Compound, Space group, Theory, Cell volume per atom [A^3/atom], lab value
tetragonal Zr₅Fe₃, P4/mmm, DFT-r2SCAN, 18, -
hexagonal MoIr₅, P-62m, DFT-r2SCAN, 14, -
GaNbVO6, P42nm, r2SCAN+U, 10, -
Sr3ZnGa2, Cmmm, DFT-r2SCAN, 29, -
tetragonal FeCu₂, I4/mmm, DFT-r2SCAN, 12, -
Yb(BH4)2, P42/m, DFT-r2SCAN, 9, -
orthorhombic Ca₃Cu₆P₅, Pmmn, DFT-r2SCAN, 16, -
CuTiPSe5, P-1, r2SCAN+rVV10, 24, -
MgPt2Sn2, Pmmn, DFT-r2SCAN, 20, -
C14H14S2, P21, r2SCAN+rVV10, 10, -
monoclinic TlBiCdSe₃, P2₁/m, r2SCAN+rVV10, 30, -
monoclinic La₂CeYN₄, P2/m, DFT-r2SCAN, 17, -
rhombohedral Fr₂VI₆, R-3m, r2SCAN+U+rVV10, 42, -
monoclinic Na₂Np₂HfS₆, C2/m, DFT-r2SCAN, 25, -
rhombohedral La₂Pd₆BAs, R-3m, DFT-r2SCAN, 18, -
tetragonal EuGdMg₂, P4/mmm, DFT-r2SCAN, 30, -
orthorhombic ordered Sr₀.₅Ca₀.₅Si, Pmc2₁, DFT-r2SCAN, 26, -
orthorhombic BaCaSi, Pnma, DFT-r2SCAN, 33, -
tetragonal Ba₂Ca₂Zn, I4/mmm, DFT-r2SCAN, 44, -
monoclinic CaHPO₃·H₂O, P2₁/c, r2SCAN+rVV10, 10, volume 10.77 Å³/atom (diffraction)
NaAg2RhCl8, P-1, r2SCAN+rVV10, 23, -
orthorhombic RaNiCm₂O₅, Immm, r2SCAN+U, 15, -
RbVBrCl4, C2/m, r2SCAN+U+rVV10, 33, -
tetragonal Ba₂LaTeO₆, I4/m, DFT-r2SCAN, 17, -
triclinic C₈H₁₂O₄, P-1, r2SCAN+rVV10, 8, "volume 8.70 Å³/atom (296 K, diffraction)"
hexagonal Ti₅Sn₄, P6₃/mcm, DFT-r2SCAN, 19, -
monoclinic LaFeZn₁₁, C2/m, DFT-r2SCAN, 16, -
monoclinic Tl₃YSb₂S₆, C2/m, r2SCAN+rVV10, 26, -
orthorhombic SrZnOTe, Cmc2₁, DFT-r2SCAN, 24, -
tetragonal Cu₅ZnGa₂, I4/mmm, DFT-r2SCAN, 12, -
rhombohedral KAg₂LaCl₆, R3, r2SCAN+rVV10, 28, -
orthorhombic indium(I) selenide, Cmcm, r2SCAN+rVV10, 26, -